| formula | space group | system | theory | remark | net magnetic moment μ [μB per atom] | lab value |
|---|---|---|---|---|---|---|
| Li7Mn5O12 | P2/m | -2% biaxial strain in the (100) plane | HSE06 | - | 0.50 | - |
| NiFe$_3$O$_6$ (nickel iron oxide) | Cmmm, no. 65 | -1.5% uniaxial strain along [001] | PBEsol | - | 0.24 | - |
| Ni3Co2 | Cmmm | - | HSE06 | - | 1.27 | - |
| Fe2GaC | P-6m2 | -2% biaxial strain in the (10-10) plane | PBEsol | - | 0.00 | - |
| Na2FeRuSe6 | R-3 | - | r2SCAN+SOC | - | 0.29 | - |
| ScU$_3$Cu$_8$Si$_8$ (scandium uranium copper silicide) | I4mm, no. 107 | +4.5% biaxial strain in the (001) plane | LDA | - | 0.30 | - |
| Co$_2$Cs$_2$O$_7$Si$_2$ | Pnn2, no. 34 | - | r2SCAN | - | 0.00 | - |
| intermetallic Co$_2$NiIn | P4/mmm, no. 123 | - | r2SCAN | - | 0.86 | - |
| CaO$_6$RuSb$_2$ | R3, no. 146 | -4.5% uniaxial strain along [0001] | OFR2 | - | 0.20 | - |
| MnNiAl2 | P4/mmm | - | r2SCAN | - | 0.72 | Ni0.5Mn0.5Al (alloy, Pm-3m): saturation moment per atom 0.385 μB (4 K, vibrating sample magnetometry) |
| Fe$_2$CoNiGe$_8$ (iron cobalt nickel germanide) | Immm, no. 71 | +1.6% biaxial strain in the (010) plane, other dimensions held | r2SCAN | - | 0.13 | - |
| intermetallic ScTi$_4$In$_5$ | P4/mmm, no. 123 | - | MS0 | - | 0.06 | - |
| Ba2 La1 O6 Ru1 | R$\bar{3}$ | - | MGGAC | - | 0.30 | - |
| intermetallic VCd$_3$ | Pm-3m, no. 221 | -1.5% uniaxial strain along [110], other dimensions held | r2SCAN | not the ground state | 0.75 | - |
| intermetallic MnFeNi$_4$Ga$_2$ | P4/mmm, no. 123 | +3% uniaxial strain along [001] | PBEsol+SOC | - | 0.94 | - |
| hcp Ni | P6$_3$/mmc, no. 194 | -2% biaxial strain in the (10-10) plane | LDA | - | 0.58 | unstrained Ni (Fm-3m): saturation moment per atom 0.6 μB (bulk) |
| intermetallic Fe$_3$Ni$_5$ | R-3m, no. 166 | at 2.5 GPa | PBEsol | - | 1.32 | - |
| intermetallic V$_5$Au$_7$ | C2/m, no. 12 | - | BEEF-vdW | - | 0.40 | - |
| intermetallic MnCo$_2$Al$_4$ | R-3m, no. 166 | - | revTPSS | - | 0.45 | - |
| intermetallic NbCo$_2$ | P6$_3$/mmc, no. 194 | +1.6% biaxial strain in the (0001) plane, other dimensions held | PBEsol | - | 0.35 | - |
| Y3Co7Pt2 | R-3m | - | PBEsol | - | 0.69 | - |
| CdMnTe$_2$ (cadmium manganese telluride) | Cm, no. 8 | - | TASK | - | 0.00 | - |
| intermetallic MnIr$_3$ | Pm-3m, no. 221 | - | LDA | - | 0.47 | - |
| HfVSe3Te | P3m1 | - | rVV10 | - | 0.19 | - |